Calculations on intermetallic LaMgAl (Pnma, orthorhombic) (spin-paired calculation) with r²SCAN yield a volume of 26.8 Å³/atom.
With r2SCAN+rVV10, we obtain for NiTiAs<sub>2</sub>O<sub>6</sub> (R3, rhombohedral) a density of 4.45 g/cm³, an energy above competing phases of 26 meV/atom and a cohesive energy of 5.21 eV/atom.
With HSE, we obtain for Li<sub>4</sub>P<sub>2</sub>Se<sub>6</sub> (C2/m, monoclinic) a calculated band gap of 2.68 eV.
Calculations on Mn<sub>11</sub>SiO<sub>24</sub> (P2, monoclinic) with r2SCAN+U yield a magnetic moment of 0.00 μB/atom.
With r²SCAN, we obtain for lithium yttrium indium oxide (Li<sub>2</sub>YInO<sub>4</sub>) (I-4m2, tetragonal) an electronic permittivity by r2SCAN of 3.79.
With r²SCAN, we obtain for alpha-B<sub>2</sub>O<sub>3</sub> (P3<sub>1</sub>21, trigonal) a density of 2.53 g/cm³, an energy above competing phases of -1925 meV/atom and a cohesive energy of 6.72 eV/atom. Experimentally, it has a density of 2.56 g/cm³ (B2O3-I (hexagonal)) and a cohesive energy of 6.4718 eV per atom (hexagonal, 0 K).
With r2SCAN+D4, we obtain for YbOBr (Pmmn, orthorhombic) a volume of 22.9 Å³/atom. As measured, YbOBr (P4/nmm) has a volume of 19.84 Å³/atom (diffraction).
Calculations on K<sub>2</sub>C<sub>2</sub>O<sub>5</sub> (Pmc2<sub>1</sub>, orthorhombic) with r²SCAN yield a magnetic moment of 0.00 μB/atom.
Calculations on Sc<sub>3</sub>CBi (Pm-3m, cubic) with GGA-PBE yield a volume of 19.1 Å³/atom.
With r²SCAN, we obtain for potassium calcium cobalt arsenide (KCaCo<sub>4</sub>As<sub>4</sub>) (P4/mmm, tetragonal) a density of 5.71 g/cm³, a cohesive energy of 3.79 eV/atom and a states at Fermi level of 0.61 per eV per atom.
With r²SCAN, we obtain for lutetium hafnium oxide (Lu<sub>2</sub>HfO<sub>5</sub>) (Cc, monoclinic) a formation energy of -3.79 eV/atom.
With GGA-PBE, we obtain for Ta4SiC3 (P63/mmc) a density of 13.06 g/cm³, an energy above competing phases of 47 meV/atom, a cohesive energy of 8.14 eV/atom and a states at Fermi level of 0.45 per eV per atom.
Calculations on lithium barium iridium oxide (LiBa<sub>2</sub>IrO<sub>6</sub>) (Fm-3m, cubic) with r²SCAN yield a formation energy of -2.04 eV/atom.
With r2SCAN+rVV10, we obtain for manganese phosphide (Mn<sub>2</sub>P) (P4/nmm, tetragonal) a density of 6.20 g/cm³, an energy above competing phases of 6 meV/atom, a cohesive energy of 4.07 eV/atom and a states at Fermi level of 0.44 per eV per atom. In experiments on Mn2P (P-62m), the density is 6.333 g/cm³ (X-ray).
With HSE, we obtain for lithium barium phosphide (LiBaP<sub>7</sub>) (P-1, triclinic) a calculated least direct gap of 2.70 eV.
Calculations on radium barium zirconium oxide (RaBaZr<sub>2</sub>O<sub>6</sub>) (P4/mmm, tetragonal) with r²SCAN yield a calculated band gap of 3.73 eV.
Calculations on LaBiO2Te (Cmcm) with r2SCAN with spin-orbit coupling yield a spin splitting at the valence edge in r2SCAN of 0.000 meV, a Rashba coefficient of the valence edge in r2SCAN of 0.00 eV Å, a spin splitting at the conduction edge in r2SCAN of 0.000 meV, a Rashba coefficient of the conduction edge in r2SCAN of 0.00 eV Å and a valley splitting of the valence edge in r2SCAN of 0.000 meV.
With r2SCAN+rVV10, we obtain for TiPO3F3 (Pca21) a shear modulus of 11 GPa and a Young's modulus of 27 GPa.
With HSE, we obtain for HgIBr (Cm, monoclinic) a calculated least direct gap of 3.09 eV. In the lab, HgIBr (alloy, Cmc21) shows a band gap of 2.7 eV (approximate absorption edge from UV-vis diffuse reflectance).
With r²SCAN, we obtain for lithium silver oxide (LiAgO<sub>2</sub>) (I4<sub>1</sub>22, tetragonal) a magnetic moment of 0.00 μB/atom.
Calculations on niobium vanadium boride (NbVB) (Fmmm, orthorhombic) with GGA-PBE yield a formation energy of -0.42 eV/atom.
Calculations on Rh2TlBi (P-6m2) with r²SCAN yield a magnetic moment of 0.00 μB/atom.
With GGA-PBE, we obtain for Pd2 Pr1 Si2 (No. 139) a volume of 18.1 Å³/atom.
Calculations on La<sub>4</sub>O<sub>4</sub>Se<sub>3</sub> (Amm2, orthorhombic) with GGA-PBE yield a calculated least direct gap of 1.49 eV. As measured, it has an optical gap of 1.9 eV (roughly, at an unstated temperature, by diffuse reflectance).
With r2SCAN+rVV10, we obtain for potassium silver telluride (KAgTe<sub>2</sub>) (I4/mmm, tetragonal) a density of 5.43 g/cm³, an energy above competing phases of 2 meV/atom, a cohesive energy of 2.85 eV/atom and a states at Fermi level of 0.42 per eV per atom.
With r²SCAN, we obtain for MnCoSb (R-3m) a magnetic moment of 0.00 μB/atom. When MnCoSb (Fm-3m superstructure of C1b) is measured, the saturation moment per atom is 1.27 μB (stoichiometric bulk sample).
With r²SCAN, we obtain for vanadium boride (V<sub>2</sub>B<sub>3</sub>) (Cmcm, orthorhombic) (spin-paired calculation) a formation energy of -0.85 eV/atom. Experiment gives V2B3 (Cmcm) a formation enthalpy of -345.18 kJ/mol (298 K).
With HSE, we obtain for LiBeAs (F-43m) a formation energy of -0.51 eV/atom.
Calculations on PbSbO<sub>2</sub>I (Cmcm, orthorhombic) with vdW-DF-cx yield a magnetic moment of 0.00 μB/atom.
With a Pourbaix diagram (r2SCAN, with tabulated energies of ions and oxides), we obtain for nickel zinc boride (Ni<sub>9</sub>Zn<sub>7</sub>B<sub>4</sub>) (Pm, monoclinic) (pH: 7) a driving force to decompose in water at pH 7 and 0.7 V of 2.28 eV per atom, a share of its atoms other than O and H that dissolve or leave as gas at pH 7 and 0.7 V of 100 % and a volume of the solids with oxygen that it turns into at pH 7 and 0.7 V, over its own of 0.0.
Calculations on gadolinium scandium boride (GdScB<sub>4</sub>) (P6/mmm, hexagonal) with r²SCAN yield a formation energy of -0.70 eV/atom.
Calculations on potassium barium iron phosphide (KBaFe<sub>4</sub>P<sub>4</sub>) (Cmmm, orthorhombic) with r²SCAN yield a largest atomic moment of 2.55 μB, a magnetisation of 0.00 T, a size of the spin polarisation at Fermi level of 0.0 % and a lead of parallel spins over the best other order of -191 meV per magnetic atom.